Computed values

Within hybrid DFT (HSE06), Sn₃Si₁₃ in R3m is found to have a calculated maximum gap around the Fermi energy of 0.494 eV and a calculated E_LUMO − E_HOMO of 0.494 eV.
Within TASK, LiBa₂CuP₂ in P-6m2 is found to have a calculated maximum gap around the Fermi energy of 1.082 eV and a calculated E_LUMO − E_HOMO of 1.082 eV.
Experimentally, undoped AgInTe2 (I-42d) has a band gap of 1.0 eV. A Sb-for-In substitution in chalcopyrite AgInTe₂ (1/10 substitution) was studied in DD-r2SCANH, where its calculated maximum gap around the Fermi energy equals 1.199 eV and its calculated E_LUMO − E_HOMO equals 1.199 eV.
Within hybrid DFT (HSE06), a Lu-for-Hf substitution in Ba₃Hf₂O₇ in I4/mmm (1/4 substitution) is found to have a calculated maximum gap around the Fermi energy of 4.486 eV, a calculated E_LUMO − E_HOMO of 0.299 eV and a max. atomic spin moment ms of 0.437 μB.
Within BEEF-vdW, pyrochlore Lu₂Ge₂O₇ is found to have a calculated maximum gap around the Fermi energy of 3.530 eV and a calculated E_LUMO − E_HOMO of 3.530 eV.
Within HSE12s, a Se-for-S substitution (next to 2 Te and 1 Zr) in a sheet of ZrTeS₄ (1/48 substitution) (remark: doubtful: the cells may differ in a second way, such as a distortion that only some of them made, so their differences needn't come from the stated change) is found to have a calculated maximum gap around the Fermi energy of 1.879 eV and a calculated E_LUMO − E_HOMO of 1.879 eV.
Within hybrid DFT (HSE06), a neutral Na monovacancy (site 1 of 2) in Na₂MnGeO₄ in Pc (calculated in a cell of 32 atoms) is found to have a calculated maximum gap around the Fermi energy of 2.383 eV, a calculated E_LUMO − E_HOMO of 0.218 eV, a M_tot per cell of 19 μB and a max. atomic spin moment ms of 4.201 μB.
Within hybrid DFT (HSE06), Sc₄N₂Te₃ in Pnma is found to have a calculated maximum gap around the Fermi energy of 1.758 eV and a calculated E_LUMO − E_HOMO of 1.758 eV.
Within DD-RSH-CAM, CsAuC₂ in P4/mmm is found to have a calculated maximum gap around the Fermi energy of 3.990 eV and a calculated E_LUMO − E_HOMO of 3.990 eV.
A Cd-for-Ge substitution in Ge₂N₂O in Cm (1/12 substitution) was studied in hybrid DFT (HSE06), where its calculated maximum gap around the Fermi energy equals 1.901 eV, its calculated E_LUMO − E_HOMO equals 1.423 eV, its M_tot per cell equals 2 μB and its max. atomic spin moment ms equals 0.696 μB.
Within hybrid DFT (HSE06), tusionite (MnB₂SnO₆) is found to have a calculated maximum gap around the Fermi energy of 4.096 eV, a calculated E_LUMO − E_HOMO of 4.096 eV and a max. atomic spin moment ms of 4.513 μB.
A C-for-N substitution (site 6 of 6) in BaWN₃ in P1 (8.33% C doping) was studied in hybrid DFT (HSE06), where its calculated maximum gap around the Fermi energy equals 0.618 eV, its calculated E_LUMO − E_HOMO equals 0.618 eV, its M_tot per cell equals 1 μB and its max. atomic spin moment ms equals 0.133 μB.
Measurements on Ga2AlN3 (alloy, P63mc) find a band gap of 4.09 eV (film, photoluminescence peak). Within DFT (r2SCAN), an In-for-Al substitution (site 2 of 2) in Ga₂AlN₃ in Pm (1/8 substitution) is found to have a calculated maximum gap around the Fermi energy of 2.646 eV and a calculated E_LUMO − E_HOMO of 2.646 eV.
Measurements on Lu2Si2O7 (C2/m) find an optical gap of 7.15 eV (10 K, exciton peak in synchrotron VUV luminescence excitation). Lu2Si2O7 in C2/m was studied in DD-r2SCANH, where its calculated maximum gap around the Fermi energy equals 8.240 eV and its calculated E_LUMO − E_HOMO equals 8.240 eV.
Within DFT (PBEsol), a neutral Ga monovacancy (site 2 of 2) in GaAlBP₃ in Cm (calculated in a cell of 36 atoms) is found to have a calculated maximum gap around the Fermi energy of 0.421 eV and a calculated E_LUMO − E_HOMO of 0.000 eV.
When undoped YVO4 (I41/amd) is measured, the band gap is 3.8 eV. A Ta-for-vanadium substitution in zircon-type YVO₄ (16.7% Ta doping) was studied in DFT (PBEsol), where its calculated maximum gap around the Fermi energy equals 3.013 eV and its calculated E_LUMO − E_HOMO equals 3.013 eV.